First-principles data

Compound & Space group & System & Method & Remark & Result & measured \\
\hline
Mg$_5$ZnTeS$_2$Se$_3$ & P1 & - & DFT-r2SCAN & - & orientationally averaged electronic relative permittivity ε$_r$,∞ 4.549; n$_∞$ (orientational average) 2.133 & - \\
Nb$_2$AlSb$_3$ & P$\bar{4}$m2 & - & optB88-vdW & - & enthalpy of formation -0.26 eV/atom & - \\
ordered ZnS$_{0.5}$Te$_{0.5}$ & P$\bar{4}$m2 & - & DFT-HSE06 & - & average volume per atom 24.2 Å3/atom & - \\
TiMnRhGe & F$\bar{4}$3m & biaxially strained by +1.6% in the (001) plane & DFT-r2SCAN & without LO-TO splitting & maximum zone-center phonon frequency (no LO-TO splitting) 272 1/cm & - \\
MgSnO$_3$ & P2$_1$/m & - & MACE-MPA-0 (machine-learned potential) & - & enthalpy of formation -2.21 eV/atom & - \\
Ca2La4Pb2ON & I4/mmm & - & PET-OMat-S (machine-learned potential) & - & average volume per atom 25.8 Å3/atom & - \\
CaZrH$_6$ & Fm$\bar{3}$m & - & DFT-HSE06 & - & frequency of the lowest Γ-point optical mode (negative values denote imaginary frequencies) -453.8 1/cm & - \\
HgZn$_2$SeTe$_2$ & Imm2 & - & WC & - & calculated minimum direct band gap 0.275 eV & - \\
RbLiTeO$_4$ & I$\bar{4}$ & - & r2SCAN+D3(BJ)-ATM & - & static relative permittivity 5.0 & - \\
Nb$_3$Sc$_2$Zn & P4/mmm & - & PET-OMat-S (machine-learned potential) & - & stiffness matrix element C44 40.26 GPa; Poisson's ratio (Voigt–Reuss–Hill average) 0.401; longitudinal sound velocity v$_l$ (polycrystalline) 4.604 km s⁻¹; speed of sound (shear waves, polycrystal) 1.870 km s⁻¹; θ$_D$ from the mean sound velocity 235.8 K & - \\
CoPt2Ni & C2/m & - & DFT-PBEsol & - & calculated band gap E$_g$ 0.00 eV & - \\
LiTiPdIn & F$\bar{4}$3m & - & DFT-PBEsol & - & hole conductivity effective mass (directional harmonic mean) 1.025 m0; arithmetic mean of the Voigt and Reuss shear moduli 58.89 GPa; Hill-averaged Young's modulus 151.4 GPa; stiffness matrix element C11 159.6 GPa; stiffness matrix element C12 96.91 GPa & - \\
CuSc4AlTe8 & P-42m & - & DFT-r2SCAN & without LO-TO splitting & maximum zone-center phonon frequency (no LO-TO splitting) 305 1/cm & - \\
TiNiSb & P6$_3$mc & - & r2SCAN+rVV10 & - & average volume per atom 16.4 Å3/atom & TiNiSb (F-43m): volume = 16.92 Å³/atom (diffraction) \\
HfPdNiAl & P6$_3$mc & - & HSE12s & - & average DOS within approximately ±0.2 eV of the Fermi level 0.457 states/eV per atom & - \\
CaAl2O4 & P21/m & -0.8% biaxial strain in the (001) plane & rigid-ion Morse (force field) & without LO-TO splitting & maximum zone-center phonon frequency (no LO-TO splitting) 857 1/cm & - \\
IrSbP & P21/c & - & DFT-PBEsol & - & enthalpy of formation -0.60 eV/atom & - \\
WPt$_2$Cu & Cmmm & - & DFT-HSE06 & - & average volume per atom 14.4 Å3/atom & - \\
IrCu & I4$_1$/amd & - & PET-OMat-S (machine-learned potential) & without LO-TO splitting & maximum zone-center phonon frequency (no LO-TO splitting) 226 1/cm & - \\
TaP & I4$_1$md & - & vdW-DF2 & without LO-TO splitting & maximum zone-center phonon frequency (no LO-TO splitting) 381 1/cm & highest zone-centre phonon = 411 cm⁻¹ (single crystal, Raman at room temperature) \\
GaPS₂Se₂ & C2, #5 & - & HSE06+BSE & - & exciton binding energy (lowest direct state) 0.348 eV; n$_{BSE}$(589 nm) 2.727 & - \\
Be$_2$Sn$_2$P$_3$As & C2 & +2.4% biaxial strain parallel to (001), zero out-of-plane strain & SevenNet-0+D3(BJ) (machine-learned potential) & - & elastic strain energy 11.97 meV/atom; mean biaxial stress (tension positive) 3.812 GPa & - \\
BiSbV$_2$O$_8$ & P2 & - & PET-MAD-S 1.6 (machine-learned potential) & - & average volume per atom 15.8 Å3/atom & - \\
MgZnAl4O8 & R3m & - & DFT-PBEsol & - & conduction-band effective mass 0.36 m0 & - \\
Sc$_2$OS$_2$ & Cmc2$_1$ & - & r2SCAN+D3(BJ) & - & enthalpy of formation -2.76 eV/atom & - \\
MnFe2Ga3 & Cmmm & - & DFT-r2SCAN & - & enthalpy of formation -0.10 eV/atom & - \\
NaBrF2 & P63/mmc & at 16 GPa & GW (G0W0 from r2SCAN) & - & calculated band gap E$_g$ 4.31 eV & - \\
Al$_3$PAs$_2$ & I$\bar{4}$m2 & - & SG4 & - & enthalpy of formation -0.40 eV/atom & - \\
K$_2$CdSiS$_4$ & I$\bar{4}$2m & - & DFT-PBEsol & - & θ$_D$ from the mean sound velocity 246.0 K & - \\
BaAl2Te4 & Cccm & - & WC & - & conduction-band effective mass 0.32 m0 & - \\
Nb$_3$W$_4$Mo & P4/mmm & - & DFT-r2SCAN & - & lattice parameter a 3.208 Å; c-axis length 12.86 Å; mass density 13.93 g/cm3; mean distance to the closest neighbouring atom 2.770 Å & - \\
In$_5$NAs$_3$Sb & R3m & - & optB88-vdW & - & average DOS within approximately ±0.2 eV of the Fermi level 0.101 states/eV per atom & - \\